Simulation summary

* YInGa2O6 (P-3m1), +3% biaxial strain in the (0001) plane, other dimensions held: DFT-LDA hole mass (harmonic mean over directions) 1.885 m_e
* Zr2N2O (I4/mmm, No. 139): WC calculated band gap 1.55 eV
* Ga2AlP2Sb (P3m1, No. 156): DFT (PBE) volume 24.1 Å³ per atom
* BaSrTiSnO6 (Pmm2, No. 25): rigid-ion Morse (force field) (remark: doubtful) lowest optical phonon at the zone centre (negative if imaginary) 102.3 cm⁻¹
* Hf3Zr3N4O6 (Cm, No. 8), shear strain of +2.25% between the [001] and [100] directions: DFT (PBEsol) electron effective mass 1.01 electron masses
* Nb2O5 (I4/mmm): DFT (PBE) volume 19.1 Å³ per atom; vs observed: Nb2O5 (C2/c): volume = 11.91 Å³/atom (diffraction)
* HfZrIr6B (P4mm, No. 99): SevenNet-0 (machine-learned potential) bulk modulus 266 GPa
* VTaO4 (Cmmm, No. 65), -0.5% (100) biaxial strain: DFT (PBE) longest distance from V to its first shell of neighbours 2.034 Å, strain normal to the (100) plane 0.175 %
* CoCuHg2 (P4/mmm, No. 123): LAK density of states within about 0.2 eV of the Fermi level 0.648 states/eV per atom, mean Fermi velocity 3.828 10⁵ m/s, spin polarisation near the Fermi level -60.25 %, largest spin moment on one atom 1.929 μB
* PdNi7Si8 (Cm, No. 8), (001) biaxial strain, ε∥ = -3%, ε⊥ = 0: RPBE density of states within about 0.4 eV of the Fermi level 0.273 states/eV per atom
* Bi4S3Te3 (C2/m): PET-OMat-S (machine-learned potential) (remark: doubtful: it includes the strain energy of another functional's geometry) formation energy -0.24 eV per atom
* Ba3HfTi2O9 (Cmmm, No. 65): MACE-MPA-0+D3(BJ) (machine-learned potential) volume 13.5 Å³ per atom